Calculated properties

Within DFT-PBE, cubic B1 C1 Li1 (F4̄3m) is found to have a mean atomic volume of 6.3 Å3/atom.
monoclinic Ba1 P2 Pb1 Se6 (Pc) was studied in r2SCAN+rVV10, where its mean atomic volume equals 27.5 Å3/atom.
Within DFT-r2SCAN, orthorhombic Co1 S1 Se1 Zn1 (I2₁2₁2₁) is found to have a mean atomic volume of 20.4 Å3/atom.
KN3 (P3121) was studied in DFT-HSE06, where its mean atomic volume equals 17.6 Å3/atom. As measured, KN3 (I4/mcm) has a volume of 16.62 Å³/atom (diffraction).
FeSnO2F2 (I41md) was studied in r2SCAN+U, where its magnetization M equals 0.00 μ_B/atom.
Within DFT-r2SCAN, rhombohedral Ag1 F1 (R3̄m) is found to have a theoretical density of 7.34 g/cc, a cohesive energy (E_coh) of 3.02 eV per atom and a total density of states (TDOS) at EF of 0.034 per eV per atom. Measurements on Ag1 F1 (Fm-3m) find a density of 7.076 g/cm³ (293 K) and a cohesive energy of 136 kcal/mol (six-coordinate structure).
Within DFT-HSE06, NiMnF6 (R-3) is found to have a theoretical direct band gap of 4.51 eV and a theoretical density of 3.87 g/cc.
Within DFT-r2SCAN, rhombohedral Ca3 F12 Tl4 (R3̄m) is found to have a mean atomic volume of 18.4 Å3/atom.
Within DFT-r2SCAN, Ti2SbP (P63/mmc) is found to have a K0 of 121 GPa.
rock-salt SnTe (Fm3̄m) was studied in r2SCAN with spin-orbit coupling, where its Eg (r2SCAN+SOC) equals 0.09 eV.
Within r2SCAN+rVV10, CsRbZrI6 (P-4n2) is found to have an E_f of -1.43 eV per atom.
Within r2SCAN+rVV10, orthorhombic Au2 O4 Pd1 (Immm) is found to have a mean atomic volume of 13.1 Å3/atom.
Within r2SCANh, orthorhombic Li5 Sb1 Se4 (Immm) is found to have an E_f of -1.11 eV per atom.
Within r2SCANh, wurtzite MgTe (P63mc) is found to have a theoretical E_gap of 3.65 eV. When it is measured, the band gap is 3.49 eV (β, wurtzite, direct).
Within DFT-r2SCAN, hexagonal Be1 Hf1 Pt1 (P6₃/mmc) is found to have a mean atomic volume of 15.3 Å3/atom.
Within r2SCAN+U, monoclinic Cr1 O6 Rh2 V1 (Pc) is found to have a theoretical density of 6.56 g/cc and a decomposition energy ΔEd (compound minus competing phases) of 26 meV atom⁻¹.
Within DD-r2SCANH with spin-orbit coupling, triclinic Al2 Rb2 S1 Se3 (P1) is found to have an Eg^dir − Eg (DD-r2SCANH) of 0.04 eV.
cubic Mn1 O6 Pb2 Te1 (Fm3̄m) was studied in DFT-r2SCAN, where its largest atomic magnetic moment equals 4.06 μ_B, its magnetization equals 0.00 T and its ferromagnetic stabilization energy relative to the lowest competing magnetic order equals -68 meV per magnetic atom.
trigonal Ba2 Fe1 O3 (P3̄m1) was studied in r2SCAN+U (remark: the magnetic order is undecided), where its largest atomic magnetic moment equals 3.62 μ_B, its magnetization equals 0.47 T and its ferromagnetic stabilization energy relative to the lowest competing magnetic order equals 0.0 meV per magnetic atom.
trigonal B2 Ga1 V1 (P3m1) was studied in DFT-r2SCAN, where its magnetization M equals 0.00 μ_B/atom.
CdAsO2F (P1) was studied in HSE06+D3, where its theoretical E_gap equals 3.64 eV.
hexagonal O3 Rb2 Zr1 (P6̄2m) was studied in r2SCAN+rVV10, where its E_f equals -2.57 eV per atom.
orthorhombic Ag1 Cs2 S4 V1 (Fddd) was studied in r2SCAN+rVV10, where its mean atomic volume equals 30.3 Å3/atom. In experiments on it, the volume is 30.87 Å³/atom (diffraction).
Within DFT-r2SCAN, NaCrTe2 (Fd-3m) is found to have a magnetization M of 0.75 μ_B/atom. When NaCrTe2 (P-3m1) is measured, the saturation moment per atom is 0.65 μB (single crystal, in a saturating field, 2 K, SQUID magnetometry).